Bi2Hg4TaO4F4 in P-1, no. 2, wavelength: 633, thickness: 10 by r²SCAN+rVV10, for the best-conducting or the mean polarisation => energy of the lowest plasmon for the best-conducting or the mean polarisation 3.20 eV
MgZn4InGaO8(10-11) surface in R3m, no. 160 by DFT (r2SCAN) => surface energy 1.13 J/m²
ZrSn2Se4 in C2/m, no. 12 by strained cells' levels (r²SCAN, without spin-orbit coupling) => electrons' deformation potential 0.7 eV
NaAgF4 in I4/mcm, no. 140 by DFT (r2SCAN) => volume 13.2 Å³ per atom [measured: volume 13.50 Å³/atom (diffraction)]
Nb2CSe2 in P-3m1, no. 164 by r²SCAN+D4 => net magnetic moment 0.00 μB per atom
ordered Hf0.125Zr0.875N in Fm-3m, no. 225 by DFT (r2SCAN) => net magnetic moment 0.00 μB per atom
Li4NbO4(001) surface in I4/m, no. 87 by DFT (r2SCAN) => surface energy 0.60 J/m²
Ag2AuRhS4 in Pbam, no. 55 by DFT (r2SCAN) => shear modulus 26 GPa, Young's modulus 70 GPa